According to DD-RSH-CAM, substitutional antimony on the phosphorus site (Sb(P)) in orthorhombic PNF₂ [Cmc2₁] (1 out of 8) has a computed largest energy gap near the Fermi level of 8.245 eV and a computed occupied-unoccupied gap of 8.245 eV.
At the RS-DDH level, ZnCaSi₂O₆ clinopyroxene shows a computed largest energy gap near the Fermi level of 7.626 eV and a computed occupied-unoccupied gap of 7.626 eV.
According to HSE06+D3(BJ), Ga8Te2Se5S [P1] has a computed largest energy gap near the Fermi level of 1.527 eV and a computed occupied-unoccupied gap of 1.527 eV.
At the r²SCAN level, MgLu2TiO6 [P21/c] shows a computed largest energy gap near the Fermi level of 3.775 eV and a computed occupied-unoccupied gap of 3.775 eV.
At the HISS level, substitutional strontium on the lanthanum site (Sr(La)) in a sheet of TlLaI (1 out of 8) (remark: doubtful) shows a computed largest energy gap near the Fermi level of 0.521 eV, a total spin moment ms of the cell of 0.500 Bohr magnetons and a maximum local spin moment of 0.034 Bohr magnetons.
According to HSE06+D3(BJ), W3MoS2Se6 [Cm] has a computed largest energy gap near the Fermi level of 1.449 eV and a computed occupied-unoccupied gap of 1.449 eV.
At the r2SCAN+rVV10 level, tetragonal HfBaN₂ [P4/nmm] shows a computed largest energy gap near the Fermi level of 1.620 eV and a computed occupied-unoccupied gap of 1.620 eV. In the lab, it shows a band gap of 2.17 eV (polycrystal, optical absorption edge).
According to GW (G₀W₀@r2SCAN), substitutional iron on the gallium site (Fe(Ga)) (site 3 of 3) in monoclinic Al₄Ga₃N₇ [Cm] (1 out of 6) has a computed largest energy gap near the Fermi level of 3.276 eV and a computed occupied-unoccupied gap of 3.276 eV.
According to r2SCAN0, substitutional antimony on the sulfur site (Sb(S)) (next to 4 Zn) in monoclinic ordered Cd₀.₄Zn₀.₆S [Cm] (1 out of 15) (remark: doubtful: the run may have ended in a false, metastable or unconverged electronic or spin state) has a computed largest energy gap near the Fermi level of 1.846 eV, a total spin moment ms of the cell of 0.000 Bohr magnetons and a maximum local spin moment of 0.000 Bohr magnetons.
According to HISS, GaPSe4 [P-1] has a computed largest energy gap near the Fermi level of 2.103 eV and a computed occupied-unoccupied gap of 2.103 eV.
According to PBE0+SOC, substitutional lead on the tin site (Pb(Sn)) in monoclinic ordered Si₀.₅Ge₀.₃₇₅Sn₀.₁₂₅ [C2] (1 out of 6) has a computed largest energy gap near the Fermi level of 0.894 eV and a computed occupied-unoccupied gap of 0.894 eV.
At the AM05 level, anatase TiO2 [I41/amd] (under -1% of biaxial strain in the (001) plane) shows a computed largest energy gap near the Fermi level of 2.201 eV and a computed occupied-unoccupied gap of 2.201 eV. Measurements on unstrained TiO2 (anatase, I41/amd) find a band gap of 3.2 eV (bulk).